Calculations on CsCl-type ZnAu with PBE yield a volume per atom of 16 A^3/atom. Experimentally, ZnAu (Pm-3m) has a volume of 16.23 Å³/atom (diffraction). With PBEsol, we obtain for Ti₂CaGeO₆ (Fm-3m, cubic) (under 6 GPa pressure) (remark: doubtful) a reciprocal of the direction-averaged inverse hole effective mass of 1.247 mₑ. With revTPSS, we obtain for rock-salt TiC (Fm-3m) (at 3 GPa) (remark: without LO-TO splitting) a highest-frequency Γ mode without LO–TO splitting of 566 cm⁻¹. Calculations on B₁₂GeC₂ (Cm, monoclinic) (uniaxially strained by -1.2% along [001]) with PBEsol yield a unit cell dimension a of 8.895 Å, a b lattice parameter of 5.710 Å, a lattice parameter c of 5.510 Å, a density of 3.145 g cm⁻³, an avg. NN distance r_NN of 1.650 Å and a minimum first-shell coordination distance d_min of Ge of 1.942 Å. Calculations on potassium hexafluoromolybdate(III) (Fm-3m, cubic) with PBE yield a magnetization M of 0.3 μB per atom. With PBEsol, we obtain for BiLiS₂ (P4/mmm, tetragonal) (biaxially strained by +2.25% in the (001) plane) a volume per atom of 22 A^3/atom. With PBEsol, we obtain for Sn₅Ge₃Si₄ (P3m1, trigonal) (uniaxial [1-100] strain of -4.5%, laterally clamped) a theoretical bandgap of 0.0 eV. With PBEsol, we obtain for dibarium stannate (I4/mmm, tetragonal) a theoretical direct gap E_g,dir of 2.650 eV. With LDA, we obtain for WNi (Pmm2, orthorhombic) (biaxially strained by -1% in the (001) plane) an electronic density of states near the Fermi level (within about 0.2 eV) of 0.905 states/eV per atom. Calculations on Al₂Ga₂Sb₃As (Amm2, orthorhombic) with PBE yield an energy difference ΔE with respect to the Fmm2 ordered configuration of -0.798 meV atom⁻¹. With PBEsol, we obtain for ScCrGe2 (Cmcm) a density of 5.745 g cm⁻³, an avg. NN distance r_NN of 2.439 Å, a unit cell dimension a of 4.020 Å, a b lattice parameter of 15.23 Å, a lattice parameter c of 4.573 Å and a mean bond length between the Sc site and its 15 nearest neighbours of 3.193 Å. With PBEsol, we obtain for AgLiH2O2 (Pm) (at 12 GPa) a maximum distance from Li to its first-shell neighbors of 1.880 Å and a ΔV/V of -18.59 %. Calculations on GeBi₃SbTe₇ (P3m1, trigonal) (uniaxially strained by -1.2% along [11-20]) with LDA (remark: doubtful: the gap is so narrow that the bands may be inverted) yield a reciprocal of the direction-averaged inverse hole effective mass of 0.058 mₑ. Calculations on SnTiPbBaO₆ (F-43m, cubic) (uniaxially strained by +1.2% along [001]) with mBJ yield a theoretical direct gap E_g,dir of 3.094 eV. Calculations on a sheet of chromium thiobromide (uniaxial strain ε_yy = -2.4%, y in-plane and ⊥ shortest lattice vector) with r2SCAN yield a unit cell dimension a of 3.544 Å, a b lattice parameter of 4.638 Å, an avg. NN distance r_NN of 2.415 Å, a thickness between the outermost atoms of 5.644 Å, a minimum first-shell coordination distance d_min of Cr of 2.365 Å and a maximum distance from Cr to its first-shell neighbors of 2.513 Å. With GW (G₀W₀@PBE), we obtain for ReO3-type scandium(III) fluoride a theoretical direct gap E_g,dir of 11.50 eV. With PBE, we obtain for ZnAgZrC₂ (I-4m2, tetragonal) (under 1.5 GPa pressure) a volume per atom of 19 A^3/atom. With PBEsol, we obtain for ordered Si₀.₅Sn₀.₅ (P6₃/mmc, hexagonal) an enthalpy of formation of 0.3 eV per atom. With PBE, we obtain for L10 FeNi (P4/mmm, tetragonal) an electronic density of states near the Fermi level (within about 0.2 eV) of 0.629 states/eV per atom, a Fermi-surface average of v_F of 4.564 10⁵ m/s, a spin polarization near E_F of -46.04 %, a largest atomic spin magnetic moment of 2.637 μB and an E − E(P4/nmm) of -48.34 meV atom⁻¹. Experiment gives Fe0.5Ni0.5 (alloy, Fm-3m) an ordered moment of 2.54 μB (single crystal, for Fe, 300 K, disordered, neutron scattering). With SevenNet-0 (machine-learned potential), we obtain for Ni₈CoFe₂Mn (C2/m, monoclinic) a G_Hill of 57.14 GPa and a Young's modulus E in the Hill approximation of 154.6 GPa. Calculations on InBN₂ (R3m, rhombohedral) (under 5 GPa pressure) with PBEsol yield a reciprocal of the direction-averaged inverse hole effective mass of 0.363 mₑ. With PBEsol, we obtain for tantalum(V) oxide (Pmm2, orthorhombic) (uniaxially strained by +1.5% along [010]) a unit cell dimension a of 3.836 Å, a b lattice parameter of 7.419 Å, a lattice parameter c of 6.150 Å, a density of 8.385 g cm⁻³, an avg. NN distance r_NN of 1.936 Å and a minimum first-shell coordination distance d_min of O of 1.919 Å. Experimentally, unstrained Ta2O5 (rhombic) has a density of 8.2 g/cm³. With LDA, we obtain for HgCuSBr (Pmma, orthorhombic) (biaxially strained by +3% in the (100) plane) (remark: doubtful: it relaxed to a cell whose proportions differ from the given one's by over 8%) an electron effective mass m* of 0.28 mₑ. Calculations on MgZn2Se3 (P3m1) with PBEsol yield an electron effective mass m* of 0.11 mₑ. With PBEsol, we obtain for NiTa₃Si₄ (Pm, monoclinic) an electronic density of states near the Fermi level (within about 0.2 eV) of 0.436 states/eV per atom. With GFN1-xTB (tight binding), we obtain for W2MoSnS8 (P-6m2) (remark: doubtful: it relaxed to a cell whose proportions differ from the given one's by over 8%) a min. optical phonon freq. at Γ (imag. as negative) of 11.60 cm⁻¹. With PBE, we obtain for Cu2FCl (P4/mmm) (at 2 GPa) a theoretical bandgap of 0.0 eV. With TPSS, we obtain for TaTiC₂ (C2/m, monoclinic) (uniaxial [001] strain of +2.25%, laterally clamped) an electronic density of states near the Fermi level (within about 0.2 eV) of 0.296 states/eV per atom. Calculations on PtTi₃ (Pm-3n, cubic) with CHGNet 0.3.0 (machine-learned potential) yield a volume per atom of 16 A^3/atom. In experiments on PtTi3 (Pm-3n), the volume is 15.91 Å³/atom (diffraction). With PBE+D3(BJ), we obtain for ReWSe₄ (P-6m2, hexagonal) an enthalpy of formation of -0.3 eV per atom. With GW (G₀W₀@PBE), we obtain for rutile (titanium(IV) oxide) a theoretical bandgap of 3.2 eV. In the lab, TiO2 (P42/mnm) shows a band gap of 3.0 eV (rutile, bulk). Calculations on AlGaInN₃ (Cm, monoclinic) (biaxially strained by +2.4% in the (010) plane) with PBE yield a unit cell dimension a of 12.52 Å, a b lattice parameter of 3.248 Å, a lattice parameter c of 8.043 Å, a density of 5.334 g cm⁻³, an avg. NN distance r_NN of 1.981 Å and a minimum first-shell coordination distance d_min of Al of 1.884 Å.